Computed values

When D022 Al3V (+3% equibiaxial strain in (001)) is calculated with RPBE, the mean Fermi speed is 2.083 10⁵ m/s.
When B2 CuPd [Pm-3m] (at 20 GPa) is calculated with PBEsol, the mean Fermi speed is 3.814 10⁵ m/s, the isotropically averaged Drude plasma energy is 6.482 eV and the product of resistivity and electron mean free path, averaged over directions is 7.622 10⁻¹⁶ Ω m².
We ran r2SCAN on TiS [P-6m2] and found that its mean Fermi speed is 2.521 10⁵ m/s.
When CuRuTi2 [P4mm] is calculated with r2SCAN, the mean Fermi speed is 2.852 10⁵ m/s, the isotropically averaged Drude plasma energy is 4.104 eV, the unscreened plasma energy in the basal plane is 3.940 eV, the unscreened plasma frequency along c is 4.414 eV, the product of resistivity and electron mean free path, averaged over directions is 10.22 10⁻¹⁶ Ω m² and the basal-plane resistivity scaling figure of merit (ρ0λ) is 10.70 10⁻¹⁶ Ω m².
When NiAs-type NiTe [P63/mmc] is calculated with RPBE (remark: doubtful), the mean Fermi speed is 4.966 10⁵ m/s.
We ran PBEsol on L12 Pd3La and found that its mean Fermi speed is 7.282 10⁵ m/s, its isotropically averaged Drude plasma energy is 4.569 eV and its product of resistivity and electron mean free path, averaged over directions is 18.71 10⁻¹⁶ Ω m².
We ran PBE+D3 on rock-salt ZnSe and found that its mean Fermi speed is 4.942 10⁵ m/s and its energy relative to zinc blende is 266.4 meV atom⁻¹.
When cubic ReO3 [Pm-3m] is calculated with LDA, the mean Fermi speed is 8.987 10⁵ m/s, the isotropically averaged Drude plasma energy is 5.892 eV and the product of resistivity and electron mean free path, averaged over directions is 12.95 10⁻¹⁶ Ω m². When it is measured, the plasma energy is 5.5 eV.
When Lu [P63/mmc] (at 4 GPa) is calculated with PBE (remark: doubtful), the mean Fermi speed is 3.154 10⁵ m/s.
We ran PBEsol on hcp Re [P63/mmc] (-1.5% equibiaxial strain in (10-10)) (remark: doubtful) and found that its mean Fermi speed is 4.978 10⁵ m/s.
We ran PBE on AlMg [Fd-3m] (constrained to the LiAl lattice) (remark: doubtful) and found that its mean Fermi speed is 10.17 10⁵ m/s.
We ran PBE on Ga2Zn [Fm-3m] (remark: doubtful) and found that its mean Fermi speed is 13.23 10⁵ m/s.
We ran PBEsol on SnPdAu2 [P-6m2] (remark: doubtful) and found that its mean Fermi speed is 6.869 10⁵ m/s.
When Ag [Fm-3m] is calculated with PBE, the mean Fermi speed is 14.18 10⁵ m/s, the isotropically averaged Drude plasma energy is 9.234 eV and the product of resistivity and electron mean free path, averaged over directions is 8.337 10⁻¹⁶ Ω m². Experimentally, it has a plasma energy of 9.02 eV (Drude fit to optical data).
We ran BLYP on SnAg3 [Pm-3m] and found that its mean Fermi speed is 10.78 10⁵ m/s.
We ran r2SCAN+rVV10 on hcp La [P63/mmc] and found that its mean Fermi speed is 3.643 10⁵ m/s.